tetragonal GaGe2Sb(001) surface (space group I-42d) / r²SCAN+rVV10 / surface energy γ 0.85 J m⁻²
RbMnGaF6 (space group Pnma) / HSE06 / theoretical smallest valence-to-conduction band separation at the same k-point 4.74 eV / theoretical band gap with SOC 4.69 eV
triclinic FeSb3C8N8H20F24 (space group P1) / r²SCAN+rVV10 / volume per atom 10.4 Å^3/atom
scheelite-type yttrium chromate(V) / r2SCAN / volume per atom 11.7 Å^3/atom; vs experiment: YCrO4 (I41/amd): volume = 13.17 Å³/atom (diffraction)
Cu2TiTe3 (space group C2/m) / r2SCAN / volume per atom 23.7 Å^3/atom; vs experiment: volume = 22.98 Å³/atom (diffraction)
orthorhombic IrGe(001) surface (space group Pnma) / r2SCAN / WF 4.67 eV
hexagonal LaGa2 (space group P6/mmm) / r²SCAN+rVV10 / magnetic moment 0.00 μB/atom
trigonal MgGa8V7O24 (space group P-3m1) / r²SCAN+U / formation energy -2.32 eV per atom